Computed values

As measured, unstrained CoSi (P213) has a highest zone-centre phonon of 420 cm⁻¹ (single crystal, infrared reflectivity). Within HSE06 hybrid DFT, CoSi [Pnma] (+0.5% uniaxial strain along [010]) (remark: without LO-TO splitting) is found to have a highest zone-center phonon frequency of 463 cm⁻¹.
SrNi₄O₈ [R3̄m, No. 166] was studied in DFT (PBEsol) (remark: doubtful: the cell is unstable against strain in DFT), where its elastic constant C11 equals 144.7 GPa, its elastic constant C12 equals 158.4 GPa, its elastic constant C13 equals 37.77 GPa, its elastic constant C33 equals 117.8 GPa and its elastic constant C44 equals 7.33 GPa.
Within HSE06 hybrid DFT, BeAg₂GeS₄ [I4̄, No. 82] is found to have a theoretical smallest direct gap of 2.663 eV and a hole mass (harmonic mean over directions) of 0.673 m_e.
Na₂LiRhCl₆ [R3, No. 146] (ε_[0001] = +0.8%, uniaxial) was studied in r²SCAN+rVV10+SOC, where its energy relative to the unstrained cell equals 0.100 meV/atom and its uniaxial stress, positive in tension equals 0.172 GPa.
Ru₅Pt [P6̄2m, No. 189] was studied in r²SCAN+SOC, where its density of states within about 0.2 eV of the Fermi level equals 0.850 states/eV per atom.
Within HSE06 hybrid DFT, HfMo₅Ga₂ [P4̄m2, No. 115] is found to have a bulk modulus of 221 GPa.
CaGe [Cmcm, No. 63] (biaxially strained by +3% in the (001) plane) was studied in DFT (PBEsol), where its density of states within about 0.2 eV of the Fermi level equals 0.471 states/eV per atom, its energy relative to the unstrained cell equals 13.70 meV/atom and its mean in-plane stress, positive in tension equals 2.882 GPa.
In₂Sc₂Zr [I4/mmm, No. 139] was studied in AM05, where its volume equals 22.7 Å³ per atom.
Within HSE06 hybrid DFT, BaHfS₃ [Cmmm, No. 65] is found to have a volume of 25.0 Å³ per atom.
FeGa [Cmcm, No. 63] was studied in PET-OMat-S (machine-learned potential) (remark: not the ground state), where its lowest optical phonon at the zone centre (negative if imaginary) equals -39.82 cm⁻¹.
Within DFT (PBEsol), CaGa2Bi2O7 [R32] is found to have a hole mass (harmonic mean over directions) of 2.826 m_e.
Within SCAN+rVV10, CdZnTe2 [Pmn21] is found to have a theoretical smallest direct gap of 1.107 eV.
Within HISS, P₂O [Pnma, No. 62] is found to have a theoretical band gap of 0.00 eV.
Within r2SCAN meta-GGA, V₂B₃ [Cmcm, No. 63] (biaxially strained by +1% in the (001) plane) is found to have a lowest optical phonon at the zone centre (negative if imaginary) of 186.1 cm⁻¹.
LiNbCu₄ [F4̄3m, No. 216] was studied in PET-OMat-S (machine-learned potential) (remark: without LO-TO splitting), where its highest zone-center phonon frequency equals 354 cm⁻¹.
Within MVS, CoV₂S₆ [C2/m, No. 12] is found to have a density of states within about 0.2 eV of the Fermi level of 0.364 states/eV per atom, a spin polarisation near the Fermi level of 87.67 % and a largest spin moment on one atom of 0.602 μB.
Li2TeBr4I2 [I4/m] was studied in r2SCAN meta-GGA, where its formation energy equals -0.93 eV per atom.
Within TM, LiTlS₂ [P4̄m2, No. 115] is found to have a volume of 23.1 Å³ per atom.
Measurements on RuO2 (P42/mnm) find a = 4.51, c = 3.11 Å (tetragonal) and a density of 6.97 g/cm³ (tetragonal, relative density). Within r2SCAN meta-GGA, rutile-type RuO₂ is found to have a lattice constant a of 4.480 Å, a lattice constant c of 3.107 Å, a density of 7.088 g/cm³ and a mean distance to the nearest neighbour of 1.934 Å.
Sc4PS4 [I4/m] was studied in DFT (PBEsol), where its lowest optical phonon at the zone centre (negative if imaginary) equals 136.6 cm⁻¹, its resistivity from phonons at 300 K (in the basal plane) equals 28.52 μΩ cm, its resistivity from phonons at 300 K (along c) equals 28.38 μΩ cm, its electron-phonon coupling constant λ equals 0.236 and its electrons' mean free path at 300 K equals 9.964 nm.
Sr₂AgCuSe₄ [C2/m, No. 12] was studied in MACE-MPA-0 (machine-learned potential), where its shear modulus (Hill average) equals 10.41 GPa, its Young's modulus (Hill average) equals 28.50 GPa, its Poisson's ratio (Hill average) equals 0.369, its longitudinal speed of sound in a polycrystal equals 3.171 km/s, its transverse speed of sound in a polycrystal equals 1.444 km/s and its elastic Debye temperature equals 160.4 K.
BiSbS₂O₆F₂ [Pm, No. 6] was studied in HSE06 hybrid DFT (remark: doubtful: the cell and its end members may not have kept one structure), where its energy of mixing from BiSO3F and SbSO3F in the P21/m structure equals 5.866 meV/atom.
Within r2SCAN meta-GGA, Pb2Cl5F [I4mm] is found to have a volume of 35.1 Å³ per atom.
Ga₃Al₂P₃Sb₂ [R3m, No. 160] was studied in DFT (PBEsol), where its lowest optical phonon at the zone centre (negative if imaginary) equals 38.36 cm⁻¹, its mean lattice thermal conductivity at 300 K equals 16.70 W/(m K), its lattice thermal conductivity across the c axis at 300 K equals 20.45 W/(m K) and its mean lattice thermal conductivity at 300 K with a single isotope of each element equals 17.02 W/(m K).